First-principles data

## Nb2Mo2O11 [C2]
r2SCAN+rVV10 results
density: 4.38 g/cm³
energy above competing phases: 22 meV/atom
cohesive energy: 6.25 eV/atom

## zinc blende cobalt monoxide [F-43m]
r2SCAN results
volume: 11.4 Å³/atom
experiment: CoO (Fm-3m): volume = 9.65 Å³/atom (diffraction)

## NaZn2AlTe4 [I-4]
r2SCAN results
energy of formation: -0.64 eV/atom

## Li2Th5As2O8 [I4/mmm]
HSE06 results
computed least direct gap: 1.60 eV

## BaSb2S4 [C2/m]
r2SCAN+rVV10 results
net moment: 0.00 μB/atom

## K2Pb2Se3 [R3]
PBEsol results
density: 5.57 g/cm³

## RbPt2Se3 [R-3m]
G₀W₀@r2SCAN results
least direct gap by G0W0 from r2SCAN: 1.75 eV
excess of the least direct gap over the band gap by G0W0 from r2SCAN: 0.00 eV

## L10 CoPt [P4/mmm]
r2SCAN results
energy of formation: -0.14 eV/atom

## Li3CuS2 [Ibam]
r2SCAN+D4 results
net moment: 0.00 μB/atom

## HfTaZn4 [F-43m]
r2SCAN results
density: 11.22 g/cm³
cohesive energy: 3.56 eV/atom
states at Fermi level: 0.519 per eV per atom

## LiAuSn [F-43m]
r2SCAN results
net moment: 0.00 μB/atom

## Zr3CdAl [Cmcm]
r2SCAN results
density: 6.25 g/cm³
cohesive energy: 4.20 eV/atom
states at Fermi level: 0.895 per eV per atom